DFT results

r2SCAN+rVV10 predicts that Zr2TiSSe5 (space group P3m1) (fixed TiPt2SSe5 cell) has a mean nearest-neighbor separation of 2.590 Å and an average distance from the Zr site to its 6 nearest neighbors of 2.620 Å. HSE gives GaPt2La (space group P63/mmc) (remark: doubtful) an electronic density of states near the Fermi level (within about 0.2 eV) of 0.379 states/eV per atom. HSE gives Ni3PtSi2 (space group P-6m2) (at 1.5 GPa) an electronic density of states near the Fermi level (within about 0.2 eV) of 0.334 states/eV per atom. r²SCAN predicts that GaLiPdBa (space group R3m) has a Debye temperature ΘD from the average sound velocity of 176.3 K. r2SCAN+D3(BJ) predicts that RuO4 (space group C2/c) has a d_min(Ru–first shell) of 1.688 Å and a distance from ruthenium to the furthest atom in its first coordination sphere of 1.689 Å. SevenNet-l3i5 (machine-learned potential) predicts that Zn12Mn (space group Im-3) has a K0 of 68 GPa. LDA predicts that Al4InPAs4 (space group R3m) has an enthalpy of formation of -0.4 eV/atom. HSE predicts that PtNiF6 (space group R-3) has a magnetic moment of 0.2 μ_B/atom. Measurements on it find a saturation moment per atom of 0.136 μB (LiSbF6 type, 4.2 K, magnetization vs 1/H). mBEEF gives NbMoS2Se2 (space group R3m) (at 3 GPa) an electronic density of states near the Fermi level (within about 0.2 eV) of 0.457 states/eV per atom. optPBE-vdW gives Ga2Co3 (space group P4/mmm) (remark: doubtful) a magnetic moment of 0.4 μ_B/atom. PBEsol+SOC gives C4H24Cl2N8NiO8S4 (space group P-1) a maximum local spin moment of 1.465 μ_B and a magnitude of the largest atomic orbital magnetic moment of 0.113 μ_B. MS2 gives AlAuSe2 (space group R-3m) a hole effective mass mh* harmonically averaged over directions of 0.530 m_0. r2SCAN+SOC predicts that V2Pd3S8 (space group P-3m1) has a computed min. direct gap of 1.463 eV. HSE06@PBE predicts that anatase-type zirconium(IV) oxide (space group I41/amd) has a computed min. direct gap of 6.121 eV. In experiments on ZrO2 (monoclinic, P21/c), the smallest direct gap is 5.3 eV (electron energy loss spectroscopy). HSEsol predicts that Fe2TeSe6 (space group P42/mnm) has a magnetic moment of 0.6 μ_B/atom. HSE gives Al4NPAs2 (space group P-4m2) a threshold energy for strong absorption (10 per micrometer) of 3.234 eV, a reflectance at 589 nm of 24.95 %, a refractive index at a wavelength of 589 nm of 2.995, an extinction coefficient k at 589 nm of 0.055, a refractive index at a wavelength of 193 nm of 2.387 and an extinction coefficient k at 193 nm of 2.871.